Calculated properties

Hf3Ge3N8 (R-3m) by r2SCAN+D3(BJ)-ATM -> atomic volume 11.6 A^3/atom
trigonal Nb3Al3Si2C4 (P-3m1, trigonal) by DFT-r2SCAN -> atomic volume 12.4 A^3/atom
tetragonal TiTaGe (I4/mmm, tetragonal) by OFR2 -> atomic volume 16.8 A^3/atom
rhombohedral CaLa2Ir (R3m, rhombohedral), at 2 GPa by PET-OMat-S (machine-learned potential) -> atomic volume 34.7 A^3/atom
trigonal BeZn2Se3 (P3m1, trigonal), at 1 GPa by DFT-HSE06 -> atomic volume 20.8 A^3/atom
rhombohedral LiCaRuGa3 (R3m, rhombohedral) by HISS+SOC -> atomic volume 17.4 A^3/atom
hexagonal NbIrCo (P63/mmc, hexagonal) by DFT (LDA) -> atomic volume 13.5 A^3/atom
ferroelectric lithium metatantalate by r2SCAN+D3(BJ)-ATM -> atomic volume 10.4 A^3/atom; vs measured: volume 10.57 Å³/atom (293 K, diffraction)
tetragonal W5Fe (P4/mmm, tetragonal) by DFT (LDA) -> atomic volume 14.6 A^3/atom
MgCu2Zn2O5 (R3m) by SevenNet-l3i5 (machine-learned potential) -> atomic volume 12.1 A^3/atom
trigonal ZrSn2S3Se3 (P3m1, trigonal) by r2SCAN+D3(BJ) -> atomic volume 24.6 A^3/atom
cubic NbNi2Sn (Fm-3m, cubic) by DFT-PBEsol -> atomic volume 14.3 A^3/atom; vs measured: volume 14.58 Å³/atom (diffraction)
cubic TiCuPtAl (F-43m, cubic) by EAM (force field) -> atomic volume 15.1 A^3/atom
rhombohedral SnGeO3 (R-3, rhombohedral) by rVV10 -> atomic volume 15.3 A^3/atom
cubic TiAuGa (F-43m, cubic) by WC -> atomic volume 18.2 A^3/atom
ReSi (P213) by DFT-HSE06 -> atomic volume 13.4 A^3/atom; vs measured: volume 13.61 Å³/atom (diffraction)
KScSSe (P3m1) by DFT-HSE06 -> atomic volume 26.9 A^3/atom
hexagonal CuTiSn (P63mc, hexagonal) by PET-OMAD-S (machine-learned potential) -> atomic volume 16.5 A^3/atom
rhombohedral Nb3W3AlSn (R3, rhombohedral) by DFT-HSE06 -> atomic volume 16.8 A^3/atom
hexagonal close-packed titanium by DFT (LDA) -> atomic volume 16.2 A^3/atom; vs measured: volume 17.66 Å³/atom (diffraction)
tetragonal Y3Sc2Al2N7 (I4/mmm, tetragonal) by DFT-PBEsol -> atomic volume 12.1 A^3/atom
tetragonal ZrNi2Si2 (I4/mmm, tetragonal), -0.75% uniaxial strain along [001] by MS1 -> atomic volume 13.5 A^3/atom; vs measured: unstrained ZrNi2Si2 (I4/mmm): volume 13.61 Å³/atom (diffraction)
Zn4STe3 (Pmm2) by SevenNet-0 (machine-learned potential) -> atomic volume 27.1 A^3/atom
trigonal Sr3Ag2Mg2P4 (P-3m1, trigonal), +1% biaxial strain in the (10-10) plane by DFT-PBEsol -> atomic volume 23.0 A^3/atom
rhombohedral zinc metasilicate (R3c, rhombohedral) by rigid-ion Morse (force field) -> atomic volume 8.9 A^3/atom; vs measured: ZnSiO3 (C2/c): volume 11.05 Å³/atom (diffraction)
4H-tin(IV) sulfide by rev-vdW-DF2 -> atomic volume 23.1 A^3/atom
tetragonal RhAl5 (I4/mcm, tetragonal) by DFT (LDA) -> atomic volume 16.1 A^3/atom
hexagonal titanium diboride, +2.4% biaxial strain in the (10-10) plane by DFT-HSE06 -> atomic volume 8.7 A^3/atom; vs measured: unstrained TiB2 (P6/mmm): volume 8.55 Å³/atom (diffraction)
wurtzite magnesium selenide, +1% biaxial strain in the (0001) plane by r2SCAN+D3(BJ)-ATM -> atomic volume 26.2 A^3/atom
rhombohedral RbLaTl2Br6 (R3, rhombohedral) by MACE-MPA-0 (machine-learned potential) -> atomic volume 44.7 A^3/atom
rhombohedral LiScSn2O6 (R3, rhombohedral) by rigid-ion Morse (force field) -> atomic volume 11.5 A^3/atom
tetragonal strontium orthoplumbate (I4/mmm, tetragonal) by DFT-PBEsol -> atomic volume 16.1 A^3/atom; vs measured: Sr2PbO4 (Pbam): volume 15.47 Å³/atom (diffraction)